DFT results

Formula & Space group & Case & expt. & Theory & Remark & Result \\
\hline
SnSi2 (tin silicide) & Cm, monoclinic & in the unit cell of GeSi2 & - & DFT (PBEsol) & doubtful & near-Fermi-level density of states (DOS, window half-width ≈ 0.4 eV) 0.099 states/eV per atom \\
rock salt zirconium(III) nitride & - & (001)-plane biaxial strain: +2.4%, cell clamped out of plane & - & DFT (PBEsol) & - & near-Fermi-level density of states (DOS, window half-width ≈ 0.2 eV) 0.344 states/eV per atom; Fermi velocity averaged over the Fermi surface 9.819 10⁵ m/s; E_strain 26.72 meV/atom; average in-plane stress (tensile positive) 14.33 GPa \\
ZrWN2 (zirconium tungsten nitride) & P-3m1, trigonal & - & - & PW91 & - & calculated band gap 0.0 eV \\
germanium(II) selenide (GeSe) & - & freestanding sheet, uniaxial strain of +6% parallel to the shortest primitive vector & - & HSE06@PBE & - & electron affinity 3.6 eV \\
Y3AlN4 (yttrium aluminum nitride) & R-3m, rhombohedral & - & - & SevenNet-0 (machine-learned potential) & - & cell volume per atom 13 Å³ per atom \\
Rb4PtPdF12 (rubidium platinum palladium fluoride) & R-3m, rhombohedral & (0001)-plane biaxial strain: -2.4%, cell clamped out of plane & - & rev-vdW-DF2 & - & calculated band gap 1.6 eV \\
ordered GeS0.5Te0.5 & P4/mmm, tetragonal & - & - & SevenNet-l3i5 (machine-learned potential) & - & cell volume per atom 24 Å³ per atom \\
ZrWO5 & I4mm & - & - & DFT (PBE) & - & calculated minimum direct band gap 1.416 eV \\
Ba3Al2Si2 (barium aluminum silicide) & Immm, orthorhombic & biaxially strained by -3% in the (100) plane & unstrained Ba3Al2Si2 (Immm): volume = 29.86 Å³/atom (diffraction) & DFT (PBEsol) & - & cell volume per atom 29 Å³ per atom \\
cadmium aluminum oxide (CdAl2O4) & I-4, tetragonal & pressurized to 4 GPa & - & DFT (PBEsol) & - & average electron effective mass 0.36 m_0 \\
Hf2TiMoN4 (hafnium titanium molybdenum nitride) & P4mm, tetragonal & - & - & PET-OMAD-S (machine-learned potential) & - & cell volume per atom 11 Å³ per atom \\
intermetallic LiMg2Ag & Fm-3m, cubic & - & - & PBE+D3(BJ) & - & ΔH_f -0.2 eV/atom \\